Computed values

With Boltzmann equation in r2SCAN, we obtain for Ga2GeSe (I-42d) a relative coherence contribution to the lattice thermal conductivity at 300 K (BTE, r2SCAN) of 1.92 %, a max/min LTC anisotropy at 300 K (DFT-r2SCAN + BTE) of 1.03, a lowest directional κL at 300 K (r2SCAN, phonon BTE) of 9.67 W m-1 K-1, a mean fractional phonon linewidth at T = 300 K from r²SCAN Boltzmann transport calculations of 1.15 %, an orientation-averaged phonon thermal conductivity at 300 K from r²SCAN Boltzmann transport calculations of 9.86 W m-1 K-1 and a direction-averaged κL (r2SCAN, 300 K, 20 nm grains) of 2.76 W m-1 K-1.
With Boltzmann equation in r2SCAN, we obtain for Ba3Al3NbSi2O14 (P321, no. 150) a relative coherence contribution to the lattice thermal conductivity at 300 K (BTE, r2SCAN) of 14.02 %, a max/min LTC anisotropy at 300 K (DFT-r2SCAN + BTE) of 1.40, a r2SCAN phonon thermal conductivity κph in the direction of poorest heat conduction at 300 K of 3.18 W m-1 K-1, a mean fractional phonon linewidth at T = 300 K from r²SCAN Boltzmann transport calculations of 1.93 % and an orientation-averaged phonon thermal conductivity at 300 K from r²SCAN Boltzmann transport calculations of 3.61 W m-1 K-1.
Calculations on Mg2Ge2As3P (C2, no. 5) with Boltzmann equation in r2SCAN yield a relative coherence contribution to the lattice thermal conductivity at 300 K (BTE, r2SCAN) of 0.53 %, a max/min LTC anisotropy at 300 K (DFT-r2SCAN + BTE) of 1.14, a lowest directional κL at 300 K (r2SCAN, phonon BTE) of 13.52 W m-1 K-1, a mean fractional phonon linewidth at T = 300 K from r²SCAN Boltzmann transport calculations of 0.75 % and an average lattice thermal conductivity at 300 K (r2SCAN) of 14.26 W m-1 K-1.
Calculations on Zn5Te4Se (Imm2, no. 44) with Boltzmann equation in r2SCAN+rVV10 yield a relative coherence contribution to the lattice thermal conductivity at 300 K (BTE, r2SCAN) of 1.93 %, a r2SCAN+rVV10 anisotropy ratio (max/min) of the lattice thermal conductivity at 300 K of 1.18, a lowest directional κL at 300 K (r2SCAN+vdW) of 10.32 W m-1 K-1, a mode-averaged phonon linewidth normalized by frequency at 300 K in r2SCAN with van der Waals corrections of 1.0 % and an orientation-averaged phonon thermal conductivity at 300 K from r²SCAN Boltzmann transport calculations of 11.27 W m-1 K-1.
Calculations on In4Te3 (Pnnm) with Boltzmann equation in r2SCAN+rVV10 yield a relative coherence contribution to the lattice thermal conductivity at 300 K (BTE, r2SCAN) of 17.00 %, a max/min LTC anisotropy at 300 K (DFT-r2SCAN + BTE) of 1.84, a lowest directional κL at 300 K (r2SCAN, phonon BTE) of 0.49 W m-1 K-1, a mean fractional phonon linewidth at T = 300 K from r²SCAN Boltzmann transport calculations of 3.60 % and an average κ_lat (r2SCAN+vdW, 300 K) of 0.67 W m-1 K-1.
Calculations on Ca4BiI5 (C2/m, no. 12) with Boltzmann equation in r2SCAN yield a relative coherence contribution to the lattice thermal conductivity at 300 K (BTE, r2SCAN) of 10.66 %, a maximum-to-minimum directional phonon thermal conductivity ratio at 300 K from the r²SCAN functional of 2.96, a r2SCAN phonon thermal conductivity κph in the direction of poorest heat conduction at 300 K of 0.54 W m-1 K-1, a r2SCAN average phonon linewidth-to-frequency ratio at 300 K of 3.7 % and an orientation-averaged phonon thermal conductivity at 300 K from r²SCAN Boltzmann transport calculations of 0.99 W m-1 K-1.
With Boltzmann equation in r2SCAN, we obtain for SnVO4 (Cmmm) a relative coherence contribution to the lattice thermal conductivity at 300 K (BTE, r2SCAN) of 2.52 % and a r2SCAN average phonon linewidth-to-frequency ratio at 300 K of 2.0 %.
In the lab, MoSe2 (P63/mmc) shows a thermal conductivity of 2.5 W/(m K) (along c, 295 K, time-domain thermoreflectance). Calculations on MoSe2 (R3m, no. 160) with Boltzmann equation in r2SCAN+rVV10 (remark: relaxed again to a volume 10% larger than its try's) yield a relative coherence contribution to the lattice thermal conductivity at 300 K (BTE, r2SCAN) of 0.07 %, a max/min LTC anisotropy at 300 K (DFT-r2SCAN + BTE) of 19.61, a lowest directional κL at 300 K (r2SCAN, phonon BTE) of 2.53 W m-1 K-1, a mean fractional phonon linewidth at T = 300 K from r²SCAN Boltzmann transport calculations of 0.31 % and an orientation-averaged phonon thermal conductivity at 300 K from r²SCAN Boltzmann transport calculations of 33.98 W m-1 K-1.
With Boltzmann equation in r2SCAN+rVV10, we obtain for GeSe2 (C2/c, no. 15) a relative coherence contribution to the lattice thermal conductivity at 300 K (BTE, r2SCAN) of 2.33 %, a max/min LTC anisotropy at 300 K (DFT-r2SCAN + BTE) of 15.61, a lowest directional κL at 300 K (r2SCAN, phonon BTE) of 0.75 W m-1 K-1, a mean fractional phonon linewidth at T = 300 K from r²SCAN Boltzmann transport calculations of 1.65 % and an average κ_lat (r2SCAN+vdW, 300 K) of 4.42 W m-1 K-1.
Calculations on ZrOSe (P2_13, no. 198) with Boltzmann equation in r2SCAN yield a relative coherence contribution to the lattice thermal conductivity at 300 K (BTE, r2SCAN) of 1.58 %, a max/min LTC anisotropy at 300 K (DFT-r2SCAN + BTE) of 1.00, a lowest directional κL at 300 K (r2SCAN, phonon BTE) of 8.09 W m-1 K-1, a mean fractional phonon linewidth at T = 300 K from r²SCAN Boltzmann transport calculations of 0.65 % and an average lattice thermal conductivity at 300 K (r2SCAN) of 8.1 W m-1 K-1.
Calculations on SrPdTeO6 (P312) with Boltzmann equation in r2SCAN yield a relative coherence contribution to the lattice thermal conductivity at 300 K (BTE, r2SCAN) of 1.49 %, a max/min LTC anisotropy at 300 K (DFT-r2SCAN + BTE) of 2.61, a lowest directional κL at 300 K (r2SCAN, phonon BTE) of 4.77 W m-1 K-1, a mean fractional phonon linewidth at T = 300 K from r²SCAN Boltzmann transport calculations of 0.75 % and an average lattice thermal conductivity at 300 K (r2SCAN) of 9.91 W m-1 K-1.
With Boltzmann equation in r2SCAN, we obtain for wurtzite-derived Zn3WN4 a relative coherence contribution to the lattice thermal conductivity at 300 K (BTE, r2SCAN) of 0.00 %, a max/min LTC anisotropy at 300 K (DFT-r2SCAN + BTE) of 1.24, a lowest directional κL at 300 K (r2SCAN, phonon BTE) of 33.02 W m-1 K-1, a mean fractional phonon linewidth at T = 300 K from r²SCAN Boltzmann transport calculations of 0.60 % and an average lattice thermal conductivity at 300 K (r2SCAN) of 37.0 W m-1 K-1.